Calculated properties

Task: estimate the HSE06 result for scheelite-type LuVO4 in I41/a.
Answer: calculated E_g 4.18 eV
Measurements on LuVO4 (I41/amd) find an optical gap of 3.76 eV (at an unstated temperature, by optical absorption, on a single crystal).

Q: What does HSE12s give for rhombohedral NiF3 in R-3c?
A: The calculated E_g is 0.00 eV.